DFT results

Calculations on AgGe2P3 in Cmc21 with r2SCAN with the gap of HSE06, with independent particles yield an optical constant k of the film at 365 nm of 2.00 and a n (film, λ = 365 nm) of 3.75.

With r2SCAN with the gap of HSE06, with independent particles, we obtain for zincblende AgI an optical constant k of the film at 193 nm of 1.23 and a n (film, λ = 193 nm) of 2.71.

Calculations on InGeAsS in P3m1 (wavelength: 580, thickness: 500, diameter: 5, bias: 0, gap: HSE06, bands: semilocal) with a photodiode's simulation (drift-diffusion, with HSE06's gap and AMSET on r2SCAN's bands) yield a PD bandwidth of 51.72 GHz, a quantum efficiency at a wavelength of 580 nm of 100 %, a bandwidth-efficiency product (BEP) of 51.59 GHz and a photodiode saturation current density of 4191.5 A/cm².

With r2SCAN meta-GGA, we obtain for Li3BO in #71 a cell volume per atom of 10.2 A^3/atom.

With r2SCAN meta-GGA, we obtain for Fe5B2Bi in I4/mcm a net magnetization of 0.00 μB per atom.

With r2SCAN+rVV10, we obtain for magnesium mercury telluride (Mg2HgTe3) in #9 a r2SCAN Boltzmann-transport lattice thermal conductivity κ_l along the best-conducting direction at 300 K of 1.29 W/mK.

Calculations on CuBe2BS4 in #82 with HSE06 hybrid DFT yield a decomposition energy (negative if stable) of 43 meV per atom.

Calculations on BeCP2 in #122 with r2SCAN+rVV10 yield an E_f of 0.01 eV atom⁻¹.

With r2SCAN+U+rVV10, we obtain for titanium vanadium oxide (TiV2O7) in #148 a cell volume per atom of 14.8 A^3/atom.

Calculations on Mg2OSe in #59 with r2SCAN meta-GGA yield an E_f of -2.15 eV atom⁻¹.

Calculations on hafnium zirconium aluminum carbide (Hf2Zr2Al3C6) in #194 with r2SCAN, with independent particles yield an optical constant k of the film at 248 nm of 1.60 and a n (film, λ = 248 nm) of 2.72.

With r2SCAN meta-GGA, we obtain for KMoF4 in P21/c a shear modulus of 17 GPa and a Young's modulus of 45 GPa.

With r2SCAN with the coupling to phonons, we obtain for Zr4BN3 in #221 a Sommerfeld coefficient γ (r2SCAN, SOC-corrected where applicable) of 8.87 mJ/(mol K²).

With r2SCAN+rVV10, we obtain for niobium tin telluride (Nb5Sn2Te2) in #12 a cell volume per atom of 21.2 A^3/atom.

Calculations on the (010) surface of Rb2BrCl5 in Pmn21 with r2SCAN+rVV10 yield a γ_surf of 0.21 J/m^2.

Calculations on SrPbLa2Ga2O8 in #4 with r2SCAN meta-GGA yield a shear modulus of 43 GPa and a Young's modulus of 112 GPa.

Measurements on GeS2 (P21/c) find a formation enthalpy of -125 kJ/mol, or -0.431 eV per atom (at 298 K, by fluorine bomb calorimetry). Calculations on CdI2-type GeS2 with rev-vdW-DF2 yield an E_f of -0.26 eV atom⁻¹.

Calculations on ZnGaSbTe in #160 with HSE06 hybrid DFT yield a computed bandgap energy of 1.17 eV.

With Boltzmann equation in r2SCAN+U, we obtain for barium molybdenum oxide (BaMoO4) in #14 a relative coherence contribution to the lattice thermal conductivity at 300 K (r2SCAN+U) of 38 %, a r2SCAN+U Boltzmann-transport phonon thermal conductivity anisotropy factor (highest/lowest direction) at T = 300 K of 1.71, a lowest directional κ_L at 300 K (r2SCAN+U, phonon BTE) of 0.77 W/mK, a r2SCAN+U average phonon linewidth-to-frequency ratio at 300 K of 5.2 % and a κ_l,avg (300 K, phonon BTE, r2SCAN+U) of 1.00 W/mK.

With r2SCAN+rVV10, from the Fermi surface, we obtain for 1T-MoS2 in P-3m1 an average plasma frequency of 3.31 eV.

When Si3N4 (P63/m) is measured, the thermal conductivity is 69 W/(m K) (in the basal plane, 300 K). Calculations on beta-Si3N4 in P63/m (temperature: 300) with r2SCAN meta-GGA yield a r2SCAN Boltzmann-transport lattice thermal conductivity κ_l along the best-conducting direction at 300 K of 318.51 W/mK, a κ_L (avg., isotopically pure, 300 K, r2SCAN-BTE) of 204.62 W/mK, a proportion of heat-carrying phonon scattering due to four-phonon interactions in an r2SCAN BTE calculation at 300 K of 1.8 %, a Λ at κ_cum/κ_L = 0.5 (r2SCAN phonon BTE, 300 K) of 234.7 nm, an a-axis lattice thermal conductivity at 300 K (r2SCAN, phonon BTE) of 132.48 W/mK and a b-axis κ_l at T = 300 K obtained by solving the BTE with the r²SCAN functional of 132.48 W/mK.

With r2SCAN meta-GGA, we obtain for vanadium ruthenium silicide (V2RuSi) in #28 a mass per unit volume of 7.53 g/cm³, a decomposition energy (negative if stable) of 21 meV per atom, an E_coh of 5.69 eV atom⁻¹ and an electronic DOS g(E_F) of 0.59 per eV per atom.

With r2SCAN meta-GGA, we obtain for indium hafnium oxide (In7HfO12) in #148 a net magnetization of 0.00 μB per atom.

With r2SCAN+U, we obtain for lanthanum chromium oxide (LaCr3O6) in #63 a mass per unit volume of 5.11 g/cm³.